Computed values

zircon dysprosium vanadate by B3LYP => energy of formation -3.35 eV per atom
rock-salt lanthanum monotelluride by PBE+D3 => volume 32.8 Å³ per atom [measured: volume = 33.32 Å³/atom (diffraction)]
L12 Pd$_{3}$Y by BEEF-vdW, with its ensemble's spread => energy of formation -0.88 eV per atom [measured: formation enthalpy = -316 kJ/mol, or -0.8188 eV/atom (direct synthesis calorimetry)]
CsLu$_{7}$S$_{11}$ (cesium lutetium sulfide) in Cmce by B3LYP => computed band gap 3.46 eV
brannerite-type magnesium metavanadate in C2/m by DFT-LDA => volume 10.5 Å³ per atom [measured: volume = 11.28 Å³/atom (diffraction)]
LiGdF$_{4}$ (lithium gadolinium fluoride) in I4$_{1}$/a by HSEsol => volume 12.2 Å³ per atom
Th3P4-type La$_{3}$S$_{4}$ by HSE06+D3 => lattice constant a 8.568 Å [measured: a = 8.72 Å]
rhombohedral bismuth telluride in R-3m by r2SCAN-L => energy of formation -0.27 eV per atom [measured: formation enthalpy = -0.163 eV/atom (hexagonal, 298 K)]
Cr (chromium) in Im-3m by vdW-DF-cx => isotropic shear modulus 134 GPa, isotropic Young's modulus 335 GPa, isotropic Poisson's ratio 0.253, elastic constant C11 491 GPa, elastic constant C12 93.6 GPa, elastic constant C13 93.6 GPa [measured: shear modulus = 115.3 GPa (bcc), Young's modulus = 279 GPa (293 K), Poisson's ratio = 0.21 (293 K), C11 = 339.8 GPa (bcc, 298 K), C12 = 67.8 GPa (single crystal, 293 K)]
ZnAl2O4 spinel in Fd-3m by HSE06+D3 => highest phonon at Γ with LO-TO splitting 855 cm⁻¹
NaClO$_{3}$ (sodium chlorate) in P2$_{1}$3 by r2SCAN meta-GGA => elastic constant C33 60.7 GPa, elastic constant C44 13.4 GPa, elastic constant C66 13.4 GPa [measured: C44 = 11.7 GPa (single crystal, 293 K, ultrasonic)]
Sr2Bi2O5 in Pnma by PBE0 => computed least direct gap 4.02 eV
CdI2-type zirconium diselenide by B3LYP (remark: it relaxed far from the starting structure) => volume 41.3 Å³ per atom
Pb3Bi2S6 in Cmcm by r2SCAN meta-GGA => lattice constant a 4.110 Å, lattice constant b 13.508 Å, lattice constant c 20.825 Å [measured: a = 4.09, b = 13.58, c = 20.51 Å (diffraction, on the paper's own axes)]
ErFeO$_{3}$ orthoferrite by PBE0 (remark: 4f levels left out) => computed band gap 4.42 eV [measured: ErFeO3 (Pnma): band gap = 2.1 eV (nanostructure)]
CeSi in Pnma by HSE06 hybrid DFT => lattice constant a 8.305 Å, lattice constant b 3.982 Å, lattice constant c 5.967 Å [measured: a = 8.3, b = 3.955, c = 5.952 Å (diffraction, on the paper's own axes)]
7M weberite calcium pyrotantalate by PBE0 => energy of formation -3.16 eV per atom
LuIr$_{2}$ intermetallic in Fd-3m by r2SCAN+D3 => energy of formation -0.87 eV per atom
Be$_{3}$Al$_{2}$Si$_{6}$O$_{18}$ beryl by vdW-DF-cx => energy of formation -2.90 eV per atom [measured: formation enthalpy = -9007 kJ/mol (beryl, 298 K)]
Hg$_{2}$SO$_{4}$ (mercurous sulfate) in P2/c by SCAN => volume 16.7 Å³ per atom [measured: volume = 16.61 Å³/atom (diffraction)]
orthorhombic zinc monoantimonide by OFR2 => lattice constant a 6.156 Å, lattice constant b 7.656 Å, lattice constant c 8.046 Å [measured: a = 6.205, b = 7.746, c = 8.103 Å (orthorhombic ZnSb, 300 K, powder XRD, on the paper's own axes)]
YCl$_{3}$ (yttrium chloride) in C2/m by r2SCAN+D4 => lattice constant a 6.889 Å, lattice constant b 11.888 Å, lattice constant c 6.425 Å, cell angle β 110.66 degrees [measured: a = 6.92, b = 11.94, c = 6.44 Å (diffraction, on the paper's own axes)]
AlB2-type yttrium diboride by revTPSS => lattice constant a 3.283 Å, lattice constant c 3.838 Å [measured: a = 3.298 Å (AlB2 type)]
Cr23C6 in Fm-3m by revTPSS => lattice constant a 10.461 Å [measured: a = 10.66 Å (face-centred cubic)]
Ho-211 (CuHo2BaO5) by RPBE => energy of formation -2.53 eV per atom
ZnIn2Te4 in I-4, on the r2SCAN+rVV10 structure by r2SCAN+rVV10's gap plus its shift to 300 K, by r2SCAN's harmonic phonons, and in part a learned potential's expansion of a structure that it relaxed and DFT didn't => computed band gap 1.19 eV [measured: band gap = 1.4 eV (indirect, photoconductivity)]
spinel Sc$_{2}$CdS$_{4}$ by SCAN => volume 22.2 Å³ per atom
α-PtTi by rVV10 => net moment 0.00 μB per atom
Heusler SnTiCo$_{2}$ by HSEsol => volume 13.6 Å³ per atom [measured: volume = 13.91 Å³/atom (diffraction)]
KDP-type ammonium dihydrogen arsenate by HSE06+D3 (remark: of the electrons alone, at long wavelengths) => refractive index 1.55, birefringence 0.0839 [measured: refractive index = 1.578 (tetragonal, at 589 nm, in the basal plane, 298 K)]
zinc-blende aluminum phosphide in F-43m by rVV10 => bulk modulus 81 GPa [measured: bulk modulus = 95 GPa]
NbBr$_{5}$ (niobium pentabromide) in P-1 by r2SCAN meta-GGA => computed band gap 1.85 eV [measured: NbBr5 (phase not stated): band gap = 2.0 eV]